DFT results

Within DFT-r2SCAN, K₂PbTe₃O₁₂ [#166] is found to have a conduction-band density-of-states effective mass of 0.36 mₑ, a N_c at 300 K of 5.3e+18 per cm³, an energy separation between the two lowest conduction bands of 3.38 eV, a hole effective mass of 5.2 mₑ, a hole density-of-states effective mass of 15 mₑ and an effective density of states in the valence band at 300 K of 1.4e+21 per cm³.
Within DFT-r2SCAN, Ti3WB4 [Pm] is found to have a N_3d(E_F) of Ti in states/(eV·Ti atom) of 0.68, a N_5d(E_F) of W in states/(eV·W atom) of 0.64 and a N_2p(E_F) of B in states/(eV·B atom) of 0.069.
LaRh₂Cu₂B [#35] was studied in DFT-r2SCAN, where its E_f equals -0.50 eV/atom.
Within DFT-r2SCAN, Sc₃Zr₁₃ [#38] is found to have an E_f of 0.07 eV/atom.
Within DFT-r2SCAN, BaPt2InSn [P21/m] is found to have a single-crystal elastic constant C11 of 121 GPa, a single-crystal elastic constant C12 of 65.4 GPa, a single-crystal elastic constant C13 of 74.4 GPa, a single-crystal elastic constant C22 of 114 GPa, a single-crystal elastic constant C23 of 75.4 GPa and a single-crystal elastic constant C33 of 107 GPa.
Within r2SCAN+rVV10, Sb₄O₅Cl₂ [#14] is found to have a calculated band gap of 2.91 eV. In the lab, it shows a band gap of 3.4 eV (powder, UV-vis absorption edge).
C₁₂H₂₁ClN₂O [#2] was studied in r2SCAN+rVV10, where its mean Bader basin volume V_Bader of C equals 9.4 Å^3, its mean Bader basin volume V_Bader of H equals 5.7 Å^3, its mean Bader basin volume V_Bader of O equals 19.7 Å^3, its mean Bader basin volume V_Bader of N equals 10.8 Å^3 and its mean Bader basin volume V_Bader of Cl equals 34.5 Å^3.
Ca₂LaCu₂GaO₇ [#46] was studied in r2SCAN+U, where its volume equals 12.8 Å3/atom.
Within DFT-r2SCAN, La2CoAgIn [P4/mmm] is found to have a ρλ along the worst axis of 24.7 ×10⁻¹⁶ Ω m².
Within r2SCAN+rVV10, TlCaLaCl6 [P-31c] is found to have an absolute value of eQV_zz/h at the chlorine nucleus of 5.83 MHz and a highest Cl NQR frequency of 2.95 MHz.
Within DFT-r2SCAN, half-Heusler YbPdSb is found to have an ytterbium site moment of 0.46 μ_B. In the lab, it shows an ordered moment of 1.3 μB (for Yb, 0.05 K, 170Yb Mössbauer spectroscopy).
Within DFT-r2SCAN, TaPd₅ [#65] is found to have a zz component of the Ta electric-field-gradient tensor in its principal axis system of -3.92 ×10²¹ V/m², an asymmetry parameter η of the Ta EFG tensor of 0.05, an absolute value of eQV_zz/h at the tantalum nucleus of 301 MHz and a highest Ta NQR frequency of 64.5 MHz.
La₂YBi₃ [#164] was studied in r2SCAN+rVV10, where its imaginary dielectric function ε_2 (interband only) at 0.5 eV equals 1.1, its imaginary dielectric function ε_2 (interband only) at 0.75 eV equals 7.9, its imaginary dielectric function ε_2 (interband only) at 1 eV equals 13, its imaginary dielectric function ε_2 (interband only) at 1.25 eV equals 15, its imaginary dielectric function ε_2 (interband only) at 1.5 eV equals 12 and its imaginary dielectric function ε_2 (interband only) at 2 eV equals 11.
BaSr₂In₂ [#127] was studied in DFT-r2SCAN, where its ρλ along the worst axis equals 39.3 ×10⁻¹⁶ Ω m².
NaAg₂BiO₄ [#129] was studied in DFT-r2SCAN, where its unscreened Drude ħω_p equals 1.74 eV, its lowest bare plasma energy over all polarisations equals 1.03 eV, its solar absorptivity of the opaque material equals 72 %, its T_lum (film thickness 10 nm) equals 73 %, its bandwidth of hyperbolic dispersion equals 0.00 eV and its mean ε2 over 800–2500 nm (interband only, no Drude term) equals 9.5.
Within DFT-r2SCAN, CaSn₂S₃ [#139] is found to have a volume of 24.2 Å3/atom.
C₁₁H₁₇N₃O₄S [#2] was studied in r2SCAN+rVV10, where its conduction-band density-of-states effective mass equals 5.6 mₑ, its N_c at 300 K equals 3.3e+20 per cm³, its energy separation between the two lowest conduction bands equals 0.01 eV, its hole effective mass equals 15 mₑ, its hole density-of-states effective mass equals 9.7 mₑ and its effective density of states in the valence band at 300 K equals 7.6e+20 per cm³.
Sr₂BiGaSe₅ [#36] was studied in r2SCAN+rVV10 shifted to the HSE06 gap, where its calculated absorption edge offset above E_g equals 0.44 eV, its direct absorption onset at α = 10 μm⁻¹ equals 3.07 eV, its linear absorption coefficient (direct transitions, 589 nm) equals 0.77 per μm and its η_max of an ideal 0.5 μm thick solar cell (direct transitions only) equals 16.0 %.
AgBi(CO₃)₂ [#15] was studied in DFT-r2SCAN (remark: elastically unstable), where its theoretical density equals 5.52 g/cm3.
Within DFT-r2SCAN, ErCo₃Si₂ [#74] is found to have a single-crystal elastic constant C11 of 359 GPa, a single-crystal elastic constant C12 of 121 GPa, a single-crystal elastic constant C13 of 129 GPa, a single-crystal elastic constant C22 of 332 GPa, a single-crystal elastic constant C23 of 80.7 GPa and a single-crystal elastic constant C33 of 344 GPa.
Within DFT-r2SCAN, Fe₂Ni₉Ag [#123] is found to have a zz component of the Fe electric-field-gradient tensor in its principal axis system of -0.32 ×10²¹ V/m² and an asymmetry parameter η of the Fe EFG tensor of 0.00.
LaAgSe2 [P212121] was studied in r2SCAN+rVV10, where its conduction-band density-of-states effective mass equals 2.8 mₑ, its N_c at 300 K equals 1.2e+20 per cm³, its energy separation between the two lowest conduction bands equals 0.00 eV, its hole effective mass equals 0.78 mₑ, its hole density-of-states effective mass equals 0.77 mₑ and its effective density of states in the valence band at 300 K equals 1.7e+19 per cm³.
Li₆CrF₁₂ [#148] was studied in DFT-r2SCAN, where its absolute value of eQV_zz/h at the chromium nucleus equals 2.86 MHz and its highest Cr NQR frequency equals 1.43 MHz.
Within DFT-r2SCAN, Ta₂MoPt [#123] is found to have a single-crystal elastic constant C11 of 354 GPa, a single-crystal elastic constant C12 of 179 GPa, a single-crystal elastic constant C13 of 220 GPa, a single-crystal elastic constant C33 of 330 GPa, a single-crystal elastic constant C44 of 97.6 GPa and a single-crystal elastic constant C66 of 97.8 GPa.